Formula  Symmetry  System  measured  Method  Remark  Result
TaNbO5  Pm  -0.75% uniaxial strain along [001]  -  GGA-PBE  -  lattice constant a 3.874 Å; lattice constant b 3.880 Å; lattice constant c 6.787 Å; density 5.963 g/cm³; mean distance to the nearest neighbour 1.932 Å; shortest distance from Nb to its first shell of neighbours 1.873 Å
marcasite FeS2  Pnnm  -  -  r²SCAN  -  mean electron effective mass 1.55 electron masses
Ga3As2Sb  Imm2  -2% biaxial strain in the (100) plane  -  HSE06@PBE  -  theoretical smallest direct gap 0.906 eV
FeSi-type RuSi  P213  at 1.5 GPa  RuSi (P213) at ambient pressure: band gap = 0.26 eV (electrical transport)  GGA-PBE  -  theoretical band gap 0.23 eV
AgSrLaTeO6  F-43m  -  -  HSE  -  theoretical smallest direct gap 1.435 eV
La3AlO6  Pm  -  -  SevenNet-l3i5 (machine-learned potential)  without LO-TO splitting  highest zone-center phonon frequency 552 cm⁻¹
ordered Cd0.5Zn0.5Se  P-4m2  -  Cd0.5Zn0.5Se (alloy, F-43m): band gap = 2.1 eV (experimental value quoted from Adachi's 2009 compilation)  GGA-PBEsol  -  theoretical band gap 0.74 eV
NbMoCN  C2  -3% biaxial strain in the (001) plane, other dimensions held  -  GGA-PBEsol  -  theoretical band gap 0.00 eV